DFT results

At the DD-r2SCANH level, CaSiO2(OH)2 (Cc, monoclinic) shows a calculated band gap of 9.42 eV.

At the HSE06 level, the strontium europium tin sulfide Sr2EuSnS4 (P4/mmm, tetragonal) shows a calculated band gap of 0.93 eV.

According to HSE06, the thorium zirconium sulfide ThZr2S4 (P2/m, monoclinic) has a calculated band gap of 0.00 eV.

According to r²SCAN, Li5(CN2)N (P3m1, trigonal) (without spin polarization) has a calculated band gap of 2.29 eV.

At the PBE level, ZnB2O4 (I-4, tetragonal) shows a calculated band gap of 4.73 eV.

At the PBEsol level, the niobium rhodium silicide NbRhSi (Pnma, orthorhombic) shows a calculated band gap of 0.00 eV.

At the G0W0 with spin-orbit coupling level, the potassium bismuth sulfide KBiS2 (R-3m, rhombohedral) shows a calculated band gap of 1.72 eV. As measured, it has a band gap of 1.55 eV (powder, diffuse reflectance).

According to HSE06, the zirconium tin sulfide ZrSnS4 (P2/m, monoclinic) has a calculated band gap of 0.77 eV.

At the HSE06 level, K2PdI3Cl (Amm2, orthorhombic) shows a calculated band gap of 1.56 eV.

According to r2SCAN+U+rVV10, the thallium manganese chloride Tl2Mn3Cl8 (R-3m, rhombohedral) has a calculated band gap of 3.90 eV.

At the r2SCAN+D4 level, Ge(PO4)(OH) (Cc, monoclinic) shows a calculated band gap of 4.81 eV.

According to HSE06, the calcium gallium nitride CaGa2N2 (P63/mmc, hexagonal) has a calculated band gap of 2.42 eV.